Computed values

compound, space group, case, experiment, functional, remark, result
iron nickel boride FeNiB2, Pmc2_1, -, -, DFT-PBE, -, average volume per atom 7.9 Å3/atom
Rh2AuAg, P2/m, -, -, revPBE, -, computed electronic band gap 0.00 eV
Ti2ZrS3Se3, P3m1, +4.5% uniaxial deformation along [1-100], -, rev-vdW-DF2, -, average volume per atom 21.7 Å3/atom
wurtzite GaSb, P6_3mc, -, "GaSb (zinc blende, F-43m): highest zone-centre phonon = 225.6 cm⁻¹ (Raman scattering)", DFT-r2SCAN, without LO-TO splitting, maximum zone-center phonon frequency (no LO-TO splitting) 227 cm-1